First-principles data

rev-vdW-DF2 predicts that Cr2O3 (R-3c) has a lattice constant a of 4.900 Å and a lattice constant c of 13.760 Å. Measurements on Cr2O3 (R-3c) find a = 4.961 Å (corundum, 298 K).

PBE0 predicts that fluorite thorium oxide has a lattice constant a of 5.583 Å. In the lab, it shows a = 5.59 Å (cubic).

DFT-HSE06 predicts that Na2CdGe2S6 (Cc) has a lattice constant a of 7.393 Å, a lattice constant b of 12.712 Å, a lattice constant c of 11.662 Å and a cell angle β of 98.99 degrees.

LAK gives BeBr2 (beryllium dibromide) (Ibam) a lattice constant a of 5.563 Å, a lattice constant b of 10.411 Å and a lattice constant c of 5.584 Å. When it is measured, a = 5.569, b = 10.405, c = 5.543 Å (diffraction, on the paper's own axes).

r2SCAN0 predicts that chalcopyrite AgFeSe2 has a lattice constant a of 5.972 Å and a lattice constant c of 11.000 Å.

DFT-PBE predicts that delta-TiH2 (Fm-3m) has a lattice constant a of 4.422 Å. When it is measured, a = 4.454 Å (high-temperature form, above 37 C).

B3LYP predicts that Pd(IO3)2 (palladium(II) iodate) (Pbca) has a lattice constant a of 6.536 Å, a lattice constant b of 6.771 Å and a lattice constant c of 14.525 Å. Experiment gives Pd(IO3)2 (Pbca) a = 5.839, b = 6.037, c = 15.071 Å (293 K, diffraction, on the paper's own axes).

BEEF-vdW predicts that CuHg(SeO3)2 (P2_1/c) has a lattice constant a of 7.708 Å, a lattice constant b of 11.163 Å, a lattice constant c of 7.649 Å and a cell angle β of 94.97 degrees.